Calculated properties

Task: estimate the MACE-MPA-0 (machine-learned potential) result for rhombohedral Hf2Zr3C5 (space group R-3m).
Answer: elastic stiffness coefficient c44 195.3 GPa, VRH Poisson's ratio 0.218, speed of sound (longitudinal, polycrystalline) 7.767 km s⁻¹, transverse acoustic velocity v_T in polycrystalline form 4.666 km s⁻¹ and θ_D from elastic constants 654.0 K

Task: estimate the PBE+D3(BJ) result for β-bismuth monoiodide (space group C2/m) (+0.75% strain applied along the [100] axis).
Answer: a-axis length 14.67 angstrom, b-axis lattice constant 4.362 angstrom, c 10.48 angstrom, ρ_calc 7.057 g cm⁻³, average nearest-neighbour interatomic distance 3.089 angstrom and shortest I–X distance (X in the first shell) 3.113 angstrom
Experiment gives BiI (C2/m) a = 14.251, b = 4.43, c = 19.976 Å (single crystal, 300 K, single-crystal X-ray diffraction, on the paper's own axes).